With r2SCAN, we obtain for BaScIrO6(11-20) [#149] (d_slab = 5.3 Å) a maximum local spin moment of 0.000 μB.

With r2SCAN, we obtain for Cd2MnSbO6 [C2/m] (remark: not the ground state) a maximum local spin moment of 3.463 μB.

Calculations on Sr2MnWO6 [P21/c] with PBEsol+U (remark: not the ground state) yield a maximum local spin moment of 4.517 μB. In experiments on Sr2MnWO6 (P21/c), the ordered moment is 4.54 μB (for Mn, 2.4 K, neutron powder diffraction).

With mTASK, we obtain for Br substituting for S (site 1 of 3) in BaSbGaS4 [P21/m] (1 in 16) a maximum local spin moment of 0.158 μB.

With rev-vdW-DF2+SOC, we obtain for a two-dimensional crystal of MnAlTe4 [#10] (2 layers thick) a maximum local spin moment of 3.029 μB and a maximum absolute m_orb over all atomic sites of 0.095 μB.

With HSE06, we obtain for LaNiO6I(11-20) [#149] (d_slab = 7.8 Å) a maximum local spin moment of 0.938 μB.

Calculations on NaMn3O6(010) [#12] (d_slab = 12.6 Å) with SOGGA yield a maximum local spin moment of 3.507 μB.

Calculations on LaCrF6 [#225] with r2SCAN yield a maximum local spin moment of 2.548 μB.

With r2SCAN+SOC, we obtain for BaCaRuAlO6 [#216] (remark: not the ground state) a maximum local spin moment of 1.931 μB and a maximum absolute m_orb over all atomic sites of 0.023 μB.

With HSE06, we obtain for MnVSb2O8(010) [#65] (d_slab = 9.8 Å) a maximum local spin moment of 3.649 μB.

Calculations on a neutral Ca vacancy defect (VCa) in CaHe2ZrF6 [#225] (40-atom supercell) with PBEsol (remark: doubtful: the cell's symmetry or starting geometry may have kept it from a lower structure) yield a maximum local spin moment of 0.238 μB.

With PBEsol, we obtain for Rb2MgMnF6 [#123] (remark: not the ground state) a maximum local spin moment of 4.320 μB.

Calculations on MnBiS2Br(100) [#12] (d_slab = 12.5 Å) with HISS (remark: not the ground state) yield a maximum local spin moment of 4.614 μB.

Calculations on a (001) film of HfVO4 (about 10 Å thick ({110} on the underlying tetragonal axes)) with HSE06 yield a maximum local spin moment of 0.893 μB.

With r2SCAN+rVV10, we obtain for RbNiInCl6 [#149] a maximum local spin moment of 1.630 μB.

With SOGGA, we obtain for NiBi2O6(001) [#136] (d_slab = 19.5 Å) (remark: doubtful) a maximum local spin moment of 0.792 μB.

With TM, we obtain for PtMn [#123] a maximum local spin moment of 3.572 μB. Experiment gives it an ordered moment of 4.3 μB (for Mn, atomically ordered).

With HSE06, we obtain for Ta-site Ru (RuTa) in double perovskite Sr2YTaO6 (1 out of 4) (remark: doubtful: differences from other cells or methods may come from unequal k-meshes, smearings or other settings) a maximum local spin moment of 1.879 μB.

Calculations on PdCr2Te4 [I41/amd] with HSE12s yield a maximum local spin moment of 3.413 μB.

With r2SCAN+D3(BJ), we obtain for a sheet of AgP2VS6 [P2/c] (2 layers) (remark: not the ground state) a maximum local spin moment of 1.900 μB.

Calculations on a neutral As antisite on the Cl site (AsCl) in Ca3AsClBr2 [#123] (28-atom supercell) with r2SCAN (remark: doubtful: two programs disagree under PBEsol) yield a maximum local spin moment of 0.948 μB.

With SOGGA, we obtain for the (100) surface of SrV3O8 [C2/m] (4.3 Å film) a maximum local spin moment of 0.515 μB.

With PBEsol+U, we obtain for the (100) surface of NaCoF3 [Pnma] (11.2 Å film) (remark: not the ground state) a maximum local spin moment of 2.771 μB.

Calculations on Rb2TlFeO4 [#82] with rSCAN (remark: not the ground state) yield a maximum local spin moment of 3.889 μB.

With LDA, we obtain for CrF5 [#15] a maximum local spin moment of 0.894 μB.

Calculations on FeGaAl(110) [#107] (d_slab = 10.7 Å) with MGGAC yield a maximum local spin moment of 2.552 μB.

With WC, we obtain for Ba3VO5 [#140] a maximum local spin moment of 0.784 μB.

Calculations on the (10-11) surface of MnSn [P6/mmm] (4.2 Å film) with r2SCAN yield a maximum local spin moment of 4.057 μB.

With r2SCAN+D3(BJ)-ATM, we obtain for Ag-site Sb (SbAg) in delafossite AgInO2 (1 out of 7) (remark: doubtful: differences from other cells or methods may come from unequal k-meshes, smearings or other settings) a maximum local spin moment of 0.303 μB.

Calculations on DySI [#59] with HISS (remark: not the ground state) yield a maximum local spin moment of 4.995 μB.

With TASK, we obtain for SrCrF4 [#140] a maximum local spin moment of 3.860 μB.

With HSE12s, we obtain for a (101)-cut slab of EuAgSeF (~11 Å thick) a maximum local spin moment of 6.900 μB.